Calculated properties

| Compound | Space group | System | observed | Method | Result |
|---|---|---|---|---|---|
| AgBaMg₂Zn | I4mm | - | - | DFT-PBEsol | density of states within about 0.2 eV of the Fermi energy 0.701 states/eV per atom; Voigt–Reuss–Hill shear modulus 10.01 GPa; polycrystalline Young's modulus (Hill) 27.60 GPa; elastic stiffness coefficient c11 42.06 GPa; elastic stiffness coefficient c12 35.67 GPa; elastic stiffness coefficient c13 34.38 GPa |
| BiNO2F6 | Cmmm | at 3 GPa | - | HSE06+D3 | calculated minimum direct energy gap 5.259 eV |
| LaNO₂Ti | I2₁2₁2₁ | - | - | TM | ΔH_f -2.85 eV/atom |
| Ni₂SbSn | P6̄m2 | biaxial ε_∥ = +1.2%, (0001) plane | - | DFT (r2SCAN) | mean atomic volume 17.2 Å^3/atom |
| CrNb₃ | P4/mmm | - | - | DFT-PBEsol | mean atomic volume 15.9 Å^3/atom |
| Ge₂S₄SbScSe | Cm | - | - | PET-OMat-S (machine-learned potential) | mean atomic volume 24.0 Å^3/atom |
| zinc-blende CdS | F-43m | - | volume = 24.81 Å³/atom (diffraction) | revM06 | mean atomic volume 25.7 Å^3/atom |
| Bi₂NiPd₈Pt | C2/m | at a pressure of 1.5 GPa | - | hybrid DFT (HSE06) | calculated VBM–CBM gap 0.00 eV |
| Al₃As₂Bi₂Ga | Cm | - | - | DFT-PBEsol | θ_D^el 246.9 K |
| SnSi3 | R-3m | - | - | DFT (r2SCAN) | minimum optical phonon frequency ω_min at the Γ point (imaginary modes negative) 52.92 cm-1 |
| RbKTl2Cl4 | P2/m | - | - | PET-MAD-S 1.6 (machine-learned potential) | ΔH_f -1.72 eV/atom |
| AlGaLaZn₂ | Imm2 | - | - | DFT (LDA) | mean atomic volume 18.6 Å^3/atom |